Task: estimate the PBEsol result for Zn3As2 (Pn-3m).
Answer: volume 20 Å³/atom
In the lab, it shows a volume of 19.61 Å³/atom (diffraction).

Task: estimate the MEAM (force field) result for Ni3Co3Fe2 (P4mm) (-2.25% uniaxial strain along [110], other dimensions held).
Answer: energy relative to the unstrained cell 6.581 meV/atom and uniaxial stress, positive in tension -8.651 GPa

Task: estimate the r²SCAN result for 2H-Si0.5Ge0.5.
Answer: computed band gap 0.6 eV
Experimentally, Si0.5Ge0.5 (alloy, amorphous) has an optical gap of 1.45 eV (film, hydrogenated a-Si,Ge:H, about 50 at.% Ge, glow discharge, Tauc plot).

Task: estimate the PBE result for Al6P5As (P3m1).
Answer: energy of formation -0.6 eV/atom

Q: What does GLLB-SC give for TlSe-type TlInTe2 (I4/mcm)?
A: The hole mass (harmonic mean over directions) is 0.342 m_e.

Q: What does r²SCAN give for PtSrSb (P-6m2) (on the lattice of BaPtSb)?
A: The lowest optical phonon at the zone centre (negative if imaginary) is 45.33 cm⁻¹.

Q: What does LDA give for MoVO5 (P4/n)?
A: The density of states within about 0.4 eV of the Fermi level is 0.334 states/eV per atom and the largest spin moment on one atom is 0.003 μB.
In experiments on it, the ordered moment is 0.41 μB (for V, 2 K, neutron powder diffraction).

Q: What does PBEsol give for A-type Sc2O3?
A: The energy of formation is -3.5 eV/atom.
Experiment gives Sc2O3 (Ia-3) a formation enthalpy of -1908.7 kJ/mol (298 K).

Q: What does GW (G₀W₀@PBEsol) give for TiSiC2 (P3m1) (-1.5% biaxial strain in the (0001) plane)?
A: The computed band gap is 1.6 eV.

Q: What does PBE give for a sheet of HfSeTe (+2.4% biaxial strain in its plane)?
A: The mean distance to the nearest neighbour is 2.774 Å, the height between the outermost atoms is 3.252 Å, the shortest distance from Se to its first shell of neighbours is 2.700 Å and the longest distance from Se to its first shell of neighbours is 2.700 Å.

Q: What does PBEsol give for Cu2Co (P-3m1) (at 4 GPa)?
A: The volume is 11 Å³/atom.

Task: estimate the PET-OMAD-S (machine-learned potential) result for hcp Pd (P63/mmc).
Answer: elastic constant C44 28.78 GPa